Calculated properties

[GGA-PBE] InNaO (P4/mmm, No. 123): cell volume per atom = 17.7 Å^3/atom
[LDA] BeGeS3 (R3m, No. 160): cell volume per atom = 17.5 Å^3/atom
[MACE-MPA-0 (machine-learned potential)] RbBiO2 (C2/c, No. 15): cell volume per atom = 23.3 Å^3/atom
[GGA-PBE] TlBr, 2D slab (remark: without LO-TO splitting): top zone-centre optical mode = 106 cm^-1
[GGA-PBEsol] L10 FePd: magnetic moment = 1.63 μB per atom; vs measured: Fe0.5Pd0.5 (alloy, Fm-3m): saturation moment per atom = 1.586 μB
[r²SCAN] zinc-blende CdSe (F-43m, No. 216) (remark: without LO-TO splitting): top zone-centre optical mode = 164 cm^-1; vs measured: zone-centre TO phonon = 169 cm⁻¹ (zincblende, 300 K)
[PET-OMat-S (machine-learned potential)] Sc5InAlN7 (Cm, No. 8), -2.4% biaxial strain in the (001) plane: energy difference ΔE with respect to the unstrained lattice = 18.50 meV atom⁻¹, mean in-plane stress (negative in compression) = -11.24 GPa
[r²SCAN] B2 CoAl (Pm-3m, No. 221): cell volume per atom = 11.3 Å^3/atom
[GGA-PBEsol] HgSbSeS2, 2D slab: computed smallest valence-to-conduction band gap at the same k-point = 1.062 eV
[GGA-PBE] TaVS5 (I4mm, No. 107), at 0.5 GPa: unit cell dimension a = 6.322 Å, c lattice constant = 11.10 Å, density ρ = 2.935 g/cm^3, avg. NN distance rNN = 2.233 Å, smallest first-neighbour distance of vanadium = 2.183 Å, largest V–ligand distance in the first coordination shell = 2.252 Å
[GGA-PBEsol] Al4AsN3 (P-43m): formation enthalpy = -0.85 eV/atom
[r²SCAN] KBiS2 (Imma): total-energy difference E − E(ordered R-3m) = 146.2 meV atom⁻¹
[PBE+D3(BJ)] Mo2S2SeTe (P3m1), -2.4% biaxial strain in the (0001) plane: unit cell dimension a = 3.180 Å, c lattice constant = 12.73 Å, density ρ = 6.887 g/cm^3, avg. NN distance rNN = 2.484 Å, smallest first-neighbour distance of tellurium = 2.686 Å, largest Te–ligand distance in the first coordination shell = 2.686 Å
[GW (G0W0@PBE)] BaSrTi2O6 (Amm2, No. 38): computed E_gap = 3.33 eV; vs measured: Ba0.5Sr0.5TiO3 (alloy, Pm-3m): optical gap = 3.2 eV (film, spin-coated at 8000 rpm on Si, annealed at 850 C, Tauc plot from reflectance)
[r²SCAN] Ti3Al5 (Pmmm), +3% biaxial strain in the (001) plane: largest Ti–ligand distance in the first coordination shell = 2.938 Å, strain along the (001) plane normal = -2.122 %
[r²SCAN] CuCrS2 (R3m, No. 160), +2% biaxial strain in the (0001) plane: strain along the (0001) plane normal = -1.232 %
[GGA-PBE] LiNO3 (R-3c, No. 167): computed E_gap = 3.00 eV
[GGA-PBEsol] CsRbLi4I6 (C2/m): cell volume per atom = 35.2 Å^3/atom
[GGA-PBE] ScTaPb2Ge2 (C2, No. 5), +3% biaxial strain in the (100) plane: unit cell dimension a = 5.621 Å, unit cell dimension b = 9.671 Å, c lattice constant = 5.665 Å, density ρ = 9.937 g/cm^3, avg. NN distance rNN = 2.879 Å, smallest first-neighbour distance of germanium = 2.834 Å
[GGA-PBE] TaW2 (I4/mmm, No. 139): bulk modulus K = 266 GPa
[PET-MAD-S 1.6+D3(BJ) (machine-learned potential)] ordered Ga1.5In0.5O3 (Cm, No. 8), at 4 GPa: cell volume per atom = 10.5 Å^3/atom
[PET-MAD-S 1.6 (machine-learned potential)] CsI (Fm-3m, No. 225), -3% biaxial strain in the (001) plane: frequency of the lowest Γ-point optical mode (negative values denote imaginary frequencies) = 57.38 cm^-1
[GGA-PBE] VSeTe, 2D slab, +2% uniaxial strain along a shortest lattice vector: unit cell dimension a = 3.539 Å, unit cell dimension b = 5.962 Å, avg. NN distance rNN = 2.577 Å, vertical distance between the top and bottom atoms = 3.519 Å, smallest first-neighbour distance of vanadium = 2.499 Å, largest V–ligand distance in the first coordination shell = 2.714 Å
[CHGNet 0.3.0 (machine-learned potential)] fluorite-type CoSi2 (Fm-3m): frequency of the lowest Γ-point optical mode (negative values denote imaginary frequencies) = 56.61 cm^-1
[SevenNet-0+D3(BJ) (machine-learned potential)] CdSn2ZnO4 (P4mm, No. 99), at 1.5 GPa: cell volume per atom = 14.9 Å^3/atom
[GGA-PBE] tetragonal CsAuI3: frequency of the lowest Γ-point optical mode (negative values denote imaginary frequencies) = 17.92 cm^-1
[WC] Ge2C (P3m1, No. 156), at 2 GPa: density of states N(E) averaged over approximately EF ± 0.4 eV = 0.148 states/eV per atom
[GGA-PBEsol] Hf3VO8 (Pmmm, No. 47): cell volume per atom = 10.1 Å^3/atom
[SevenNet-0 (machine-learned potential)] Sn4SSeTe2 (C2/m): formation enthalpy = -0.37 eV/atom
[r²SCAN] ordered Ga0.25Al0.75Sb (Pmm2, No. 25): formation enthalpy = 0.09 eV/atom
[TPSS] CaCl2-type CaBr2 (Pnnm, No. 58): computed E_gap = 4.82 eV
[rev-vdW-DF2] Pb8S3Se5 (Pm), +1.6% biaxial strain in the (001) plane, other dimensions held: electron effective mass = 0.14 m0